Calculated properties

Cr₂MgO₄ (Fd-3m, no. 227)
functional: PBE+U
spin magnetic moment μ_S on the chromium atom: 2.47 μB
experimental value: ordered moment = 2.63 μB (for Cr, 4.2 K)

Cr2GaC (P63/mmc)
functional: vdW-DF3-opt2
spin magnetic moment μ_S on the chromium atom: 0.46 μB

rhombohedral CrBr₃
functional: MS2
spin magnetic moment μ_S on the chromium atom: 2.75 μB
experimental value: ordered moment = 2.74 μB (for Cr, extrapolated to 0 K, by neutron diffraction, on a powder)

Cr2O3 (R-3c)
functional: HSEsol
spin magnetic moment μ_S on the chromium atom: 2.39 μB
experimental value: ordered moment = 2.8 μB (corundum, for Cr, neutron diffraction)

tongbaite (Cr₃C₂)
functional: vdW-DF2
spin magnetic moment μ_S on the chromium atom: 0.00 μB
spin magnetic moment μ_S on the carbon atom: 0.00 μB

Cr₂S₃O₁₂ (R-3, no. 148)
functional: r2SCAN+U
spin magnetic moment μ_S on the chromium atom: 2.43 μB

A15 IrCr₃
functional: BLYP
spin magnetic moment μ_S on the chromium atom: 1.25 μB

rock-salt CrN (Fm-3m), on the r2SCAN structure
functional: r2SCAN with its own U and V
spin magnetic moment μ_S on the chromium atom: 2.56 μB
experimental value: ordered moment = 2.4 μB (for Cr, in the orthorhombic phase below the Néel point, by neutron diffraction)